Formula, Symmetry, System, Functional, Remark, Result
TmAcO3, "Pnma, #62", -, GW (G0W0@r2SCAN), 4f levels left out, computed E_gap 6.51 eV
Ca2Ga2S5, "P-3m1, #164", -, r2SCAN+rVV10, -, enthalpy of formation -1.49 eV atom⁻¹
AgZnInSe3, "Cm, #8", -, HSE06, -, HSE06 hole complexity factor 4.5; minimum effective mass of holes over all directions at the HSE06 level 0.24 m_e; minimum vertical separation between the two highest valence bands near the VBM (HSE06) 0.35 eV; assured N_v*K* for holes (HSE06) 3.3; assured HSE06 hole DOS effective mass 1.18 m_e
Sc3ZrN3, "I-43m, #217", interstitial N, r2SCAN, -, E_b of one added N atom 4.53 eV; ΔV_rel(N_i) -0.9 Å3; net spin moment change of the simulation cell after inserting one nitrogen atom 0.00 μB
Ba2GdMoO6, "C2/m, #12", -, r2SCAN+U, -, theoretical density 6.83 g/cm3; ΔE vs. competing phases -18 meV atom⁻¹
Cs8Cu16PtV7Se32, "P1, #1", (1-11) face, r2SCAN+rVV10, -, surface energy 0.22 J m⁻²
LaAl3O6, "C2/c, #15", -, G0W0 with spin-orbit coupling, -, computed E_gap 6.88 eV
Zr5Sb3S, "P63/mcm, #193", (10-12) face, r2SCAN+rVV10, -, surface energy 1.37 J m⁻²
Sr4Fe3O10, I4/mmm, -, r2SCAN+U, -, modulus of rigidity (G) 85 GPa; Young's modulus of elasticity 214 GPa
NaGdGeO4, "Pnma, #62", -, "PBEsol ΔSCF, scaled to measurement", -, estimated energy of the first Ce³⁺ 4f–5d absorption band 3.35 eV
CuZn3InS5, "P1, #1", -, r2SCAN, -, volume per atom 20.2 Å³/atom
CoMn2O4 (cobalt manganite), "I41/amd, #141", -, r2SCAN+U, -, ΔG(*OH) 1.11 eV; O₂ evolution overvoltage 0.93 V; ΔG_O* − ΔG_OH* 2.16 eV; absolute deviation of ΔG_O − ΔG_OH from 1.6 eV 0.56 eV
AgZn2AlSe4, "I-4, #82", -, r2SCAN, -, modulus of rigidity (G) 24 GPa; Young's modulus of elasticity 63 GPa
Hf3ZrN, "Cm, #8", -, r2SCAN+rVV10, -, enthalpy of formation -0.84 eV atom⁻¹
Cu2Cd3P10, R3m, -, r2SCAN+rVV10, -, net magnetic moment μ 0.00 μ_B/atom
NdMn3V4O12, "Im-3, #204", neutral missing O atom, r2SCAN, 4f moments left out, change in net magnetic moment per vacancy 0.00 μB